crystal & symmetry & system & functional & result & measured \\
\hline
ZrWAg$_{2}$S$_{4}$ & P3m1 & - & PBE+D3(BJ) & lattice parameter a 3.294 Å; unit-cell parameter c 15.46 Å; mass per unit volume 7.074 g/cc; average nearest-neighbor distance ⟨d$_{NN}$⟩ 2.465 Å; smallest first-neighbour distance of tungsten 2.429 Å; distance from tungsten to the furthest atom in its first coordination sphere 2.467 Å & - \\
Ag$_{3}$Cu$_{3}$Sn$_{2}$ & Pm & +1.5% biaxial strain parallel to (001) & DFT (PBEsol) & lattice parameter a 5.147 Å; unit-cell parameter b 4.586 Å; unit-cell parameter c 5.544 Å; mass per unit volume 9.543 g/cc; average nearest-neighbor distance ⟨d$_{NN}$⟩ 2.729 Å; smallest first-neighbour distance of tin 2.717 Å & - \\
In$_{2}$SeS & P$\bar{6}$m2 & - & PBE+D3(BJ) & lattice parameter a 3.967 Å; unit-cell parameter c 16.33 Å; mass per unit volume 5.085 g/cc; average nearest-neighbor distance ⟨d$_{NN}$⟩ 2.600 Å; smallest first-neighbour distance of selenium 2.644 Å; distance from selenium to the furthest atom in its first coordination sphere 2.644 Å & - \\
ZnWO4 & P2/c & +1% biaxial strain in the (100) plane & DFT (PBE) & lattice parameter a 4.696 Å; unit-cell parameter b 5.877 Å; unit-cell parameter c 5.028 Å; mass per unit volume 7.498 g/cc; average nearest-neighbor distance ⟨d$_{NN}$⟩ 1.896 Å; smallest first-neighbour distance of tungsten 1.814 Å & ZnWO4 (P2/c): a = 4.693, b = 5.721, c = 4.928 Å (diffraction, on the paper's own axes); unstrained ZnWO4 (P2/c): density 7.87 g/cm³ \\
L12 Pt$_{3}$In & Pm$\bar{3}$m & - & DFT (PBEsol) & lattice parameter a 3.992 Å; mass per unit volume 18.27 g/cc; average nearest-neighbor distance ⟨d$_{NN}$⟩ 2.823 Å; smallest first-neighbour distance of indium 2.823 Å; distance from indium to the furthest atom in its first coordination sphere 2.823 Å & a = 3.99 Å (Cu3Au type), density 18.33 g/cm³ (yixunite, given as specific gravity) \\
CaFe$_{2}$As$_{2}$O$_{8}$ & P1 & - & PBE+U & lattice parameter a 5.292 Å; unit-cell parameter b 5.305 Å; unit-cell parameter c 7.958 Å & - \\
Zn$_{6}$SSe$_{3}$Te$_{2}$ & P3m1 & - & DFT (PBE) & lattice parameter a 4.129 Å; unit-cell parameter c 20.21 Å; mass per unit volume 5.101 g/cc; average nearest-neighbor distance ⟨d$_{NN}$⟩ 2.481 Å; smallest first-neighbour distance of tellurium 2.600 Å; distance from tellurium to the furthest atom in its first coordination sphere 2.666 Å & - \\
CoNiAl$_{2}$ & Pmm2 & +1% axial strain in the [001] direction & DFT (PBE) & lattice parameter a 2.700 Å; unit-cell parameter b 3.625 Å; unit-cell parameter c 5.097 Å; mass per unit volume 5.712 g/cc; average nearest-neighbor distance ⟨d$_{NN}$⟩ 2.455 Å; smallest first-neighbour distance of aluminum 2.445 Å & - \\
NiSnSe & P213 & -1% biaxial strain in the (111) plane & DFT (PBE) & lattice parameter a 6.088 Å; mass per unit volume 7.550 g/cc; average nearest-neighbor distance ⟨d$_{NN}$⟩ 2.483 Å; smallest first-neighbour distance of nickel 2.420 Å; distance from nickel to the furthest atom in its first coordination sphere 2.613 Å; strain perpendicular to the (111) plane 0.894 % & - \\
SrCaCu$_{2}$O$_{4}$ & P4/mmm & - & DFT (PBEsol) & lattice parameter a 3.858 Å; unit-cell parameter c 6.587 Å; mass per unit volume 5.400 g/cc; average nearest-neighbor distance ⟨d$_{NN}$⟩ 2.081 Å; smallest first-neighbour distance of strontium 2.596 Å; distance from strontium to the furthest atom in its first coordination sphere 2.596 Å & - \\
Ag1 Al1 As2 P2 & C2, monoclinic & at 1 GPa & DFT (PBEsol) & lattice parameter a 10.16 Å; unit-cell parameter b 4.297 Å; unit-cell parameter c 7.102 Å; mass per unit volume 4.796 g/cc; average nearest-neighbor distance ⟨d$_{NN}$⟩ 2.364 Å; smallest first-neighbour distance of aluminum 2.395 Å & - \\
InGa$_{2}$AlO$_{6}$ & R3 & - & DFT (LDA) & lattice parameter a 5.036 Å; unit-cell parameter c 13.51 Å; mass per unit volume 6.335 g/cc; average nearest-neighbor distance ⟨d$_{NN}$⟩ 1.921 Å; smallest first-neighbour distance of gallium 1.907 Å; distance from gallium to the furthest atom in its first coordination sphere 2.103 Å & - \\
B1 yttrium nitride & - & - & DFT (PBE) & lattice parameter a 4.904 Å; mass per unit volume 5.795 g/cc; average nearest-neighbor distance ⟨d$_{NN}$⟩ 2.452 Å; minimum nearest-neighbour distance for Y 2.452 Å & a = 4.877 Å (NaCl type, 296 K), density 5.887 g/cm³ (X-ray) \\
Eu$_{2}$Co$_{14}$Al$_{3}$ & R$\bar{3}$m & - & PBE+U & lattice parameter a 8.445 Å; unit-cell parameter c 12.41 Å & - \\
tetragonal cesium superoxide & I4/mmm & - & DFT (r2SCAN) & lattice parameter a 4.371 Å; unit-cell parameter c 7.251 Å; mass per unit volume 3.954 g/cc; average nearest-neighbor distance ⟨d$_{NN}$⟩ 1.879 Å & a = 6.29 Å (CaC2 type, larger face-centred tetragonal cell), density 3.77 g/cm³ (292 K, pycnometry in toluene) \\
Ta$_{4}$Mn$_{2}$B & Fd$\bar{3}$m & - & DFT (PBE) & lattice parameter a 11.81 Å & - \\
MnZnTiO$_{4}$ & Imma & - & DFT (PBE) & lattice parameter a 6.001 Å; unit-cell parameter b 6.018 Å; unit-cell parameter c 8.819 Å; mass per unit volume 4.842 g/cc; average nearest-neighbor distance ⟨d$_{NN}$⟩ 2.012 Å; smallest first-neighbour distance of oxygen 1.989 Å & - \\
Ru$_{2}$Co$_{3}$Cu$_{5}$ & P$\bar{6}$m2 & - & DFT (PBE) & lattice parameter a 2.604 Å; unit-cell parameter c 20.66 Å; mass per unit volume 9.534 g/cc; average nearest-neighbor distance ⟨d$_{NN}$⟩ 2.546 Å & - \\
Th$_{2}$Cu & I4/mcm & - & DFT (r2SCAN) & lattice parameter a 7.316 Å; unit-cell parameter c 5.709 Å; mass per unit volume 11.47 g/cc; average nearest-neighbor distance ⟨d$_{NN}$⟩ 3.015 Å & a = 7.28 Å (CuAl2 type (C16), X-ray powder diffraction) \\
Cd$_{5}$Hg$_{2}$SeTe$_{6}$ & Imm2 & - & DFT (r2SCAN) & lattice parameter a 4.603 Å; unit-cell parameter b 32.20 Å; unit-cell parameter c 6.486 Å; mass per unit volume 6.246 g/cc; average nearest-neighbor distance ⟨d$_{NN}$⟩ 2.787 Å; smallest first-neighbour distance of tellurium 2.826 Å & - \\
CuSbOS & R3m & at 2 GPa & DFT (PBE) & lattice parameter a 3.884 Å; unit-cell parameter c 15.80 Å; mass per unit volume 5.632 g/cc; average nearest-neighbor distance ⟨d$_{NN}$⟩ 2.257 Å; smallest first-neighbour distance of sulfur 2.271 Å; distance from sulfur to the furthest atom in its first coordination sphere 2.476 Å & - \\
YScAl$_{4}$N$_{6}$ & Cm & -1.5% biaxial strain parallel to (001) & DFT (r2SCAN) & lattice parameter a 15.44 Å; unit-cell parameter b 2.969 Å; unit-cell parameter c 5.542 Å; mass per unit volume 4.473 g/cc; average nearest-neighbor distance ⟨d$_{NN}$⟩ 2.023 Å; smallest first-neighbour distance of scandium 2.111 Å & - \\
BaSnN$_{2}$C$_{2}$S$_{2}$Cl$_{2}$ & Pm & -0.8% biaxial strain parallel to (001) & DFT (PBEsol) & lattice parameter a 5.732 Å; unit-cell parameter b 4.307 Å; unit-cell parameter c 8.751 Å; mass per unit volume 3.463 g/cc; average nearest-neighbor distance ⟨d$_{NN}$⟩ 1.897 Å; smallest first-neighbour distance of tin 2.568 Å & - \\
CaF2 & Fm-3m & - & DFT (PBEsol) & lattice parameter a 5.425 Å; mass per unit volume 3.248 g/cc; average nearest-neighbor distance ⟨d$_{NN}$⟩ 2.349 Å & a = 5.462 Å (X-ray powder diffraction standard), density 3.18 g/cm³ (CaF2 type) \\